{"compound": "CdZnTe2", "space_group": "P-4m2", "method": "DFT (PBE)", "hole effective mass (harmonic mean over directions) [m_e]": 0.174}
{"compound": "Ta3VS10", "space_group": "Amm2", "method": "AM05", "remark": "doubtful", "electron effective mass m* [m_e]": 1.60}
{"compound": "triclinic Zr₇P₄O₈", "space_group": "P-1, #2", "system": "+0.5% strain applied along the [010] axis", "method": "PW91", "calculated smallest direct gap [eV]": 0.863}
{"compound": "15R-zinc(II) sulfide", "space_group": "R3m, #160", "measured": "ZnS (zinc blende, F-43m): formation enthalpy = -49.2 kcal/mol (298 K)", "method": "r2SCAN meta-GGA", "ΔHf [eV atom⁻¹]": -0.98}
{"compound": "LaGaAlSb3", "space_group": "P3m1", "method": "PET-MAD-S 1.6 (machine-learned potential)", "remark": "without LO-TO splitting", "highest optical phonon frequency at Γ [1/cm]": 303}
{"compound": "L10 VIr", "space_group": "P4/mmm, #123", "system": "under biaxial strain of +0.75% in the (001) plane", "method": "PET-OMat-S (machine-learned potential)", "lowest zone-center optical phonon frequency (negative if imaginary) [1/cm]": 157.6}
{"compound": "orthorhombic AlB₃As₄", "space_group": "Imm2, #44", "method": "r²SCAN+D3(BJ)", "electron effective mass m* [m_e]": 0.21}
{"compound": "orthorhombic TiSn₂SiO₈", "space_group": "Cmm2, #35", "method": "MACE-MPA-0 (machine-learned potential)", "remark": "without LO-TO splitting", "highest optical phonon frequency at Γ [1/cm]": 789}
{"compound": "TaRu3", "space_group": "Pm-3m", "method": "DFT (PBEsol)", "density of states N(E) averaged over approximately EF ± 0.2 eV [states/eV per atom]": 1.096, "Fermi-surface average of vF [10⁵ m/s]": 4.896}
{"compound": "cubic ordered Cs₀.₅K₀.₅", "space_group": "Pm-3m, #221", "system": "under biaxial strain of -3% in the (001) plane, other dimensions fixed", "method": "r2SCAN meta-GGA", "remark": "without LO-TO splitting", "highest optical phonon frequency at Γ [1/cm]": 58}
{"compound": "monoclinic ordered In₀.₈Al₀.₂P₀.₂As₀.₈", "space_group": "Cm, #8", "system": "under biaxial strain of -1% in the (010) plane", "method": "r2SCAN meta-GGA", "electron effective mass m* [m_e]": 0.05}
{"compound": "half-Heusler ScPdSb", "space_group": "F-43m", "measured": "band gap = 0.23 eV", "method": "HSEsol", "calculated energy band gap [eV]": 0.47}
{"compound": "orthorhombic ZrCoSi₂", "space_group": "Pmn2₁, #31", "method": "PET-OMat-S (machine-learned potential)", "arithmetic mean of the Voigt and Reuss shear moduli [GPa]": 67.82, "polycrystalline Young's modulus (Hill) [GPa]": 177.8, "isotropic Poisson ratio (VRH)": 0.311, "longitudinal wave speed cL in a polycrystal [km/s]": 6.415, "speed of sound (shear waves, polycrystal) [km/s]": 3.362, "ΘD (elastic) [K]": 461.5}
{"compound": "trigonal La₂YLuO₆", "space_group": "P3m1, #156", "system": "under biaxial strain of -0.75% in the (0001) plane", "method": "DFT (PBEsol)", "volume [Å3/atom]": 14.3}
{"compound": "Y2NP", "space_group": "R-3m", "system": "-1.6% uniaxial strain along [1-100]", "method": "DFT (PBEsol)", "density of states N(E) averaged over approximately EF ± 0.2 eV [states/eV per atom]": 0.146, "E_strain [meV atom⁻¹]": 2.278, "uniaxial stress (+ tensile, − compressive) [GPa]": -2.505}
{"compound": "orthorhombic Ag₅NiSn₂", "space_group": "Pmmn, #59", "system": "under biaxial strain of -0.8% in the (100) plane", "method": "DFT (PBEsol)", "volume [Å3/atom]": 17.0}